According to HSE03, Al5N2P2As (R3m) has a volume of 16.5 Å³ per atom. At the OFR2 level, In2GaAlP3Bi (Cm) shows a volume of 25.2 Å³ per atom. At the DFT-r2SCAN level, MgHgZn2Te4 (P3m1) shows a volume of 31.5 Å³ per atom. At the DFT-HSE06 level, orthorhombic tridymite (silicon dioxide) (C222_1) (at p = 3 GPa) shows a volume of 13.7 Å³ per atom. Experiment gives SiO2 (C2221) at ambient pressure a volume of 15.08 Å³/atom (diffraction). According to DFT-r2SCAN, bismuth oxyselenide (I4/mmm) (-0.5% axial strain in the [100] direction) has a volume of 18.6 Å³ per atom. Experiment gives unstrained Bi2O2Se (I4/mmm) a volume of 18.49 Å³/atom (diffraction). At the SevenNet-l3i5 (machine-learned potential) level, MgAgSe2O6 (C2/m) (+2.4% axial strain in the [100] direction) shows a volume of 16.0 Å³ per atom. According to AM05, TiNbNi (I4mm) has a volume of 14.7 Å³ per atom. According to PET-OMAD-S (machine-learned potential), BaAu2SnS2Se2 (C2) has a volume of 26.8 Å³ per atom. According to DFT-r2SCAN, YTiMoIr2 (I-4m2) has a volume of 19.2 Å³ per atom. According to PET-OMat-S (machine-learned potential), Sc3Pt2Zn (P4/mmm) has a volume of 18.3 Å³ per atom. At the DFT-PBEsol level, Fr2AgYBr2Cl4 (I4/mmm) shows a volume of 31.5 Å³ per atom. According to r2SCAN+D3(BJ)-ATM, CsRb3TeSe (I2_12_12_1) has a volume of 48.5 Å³ per atom.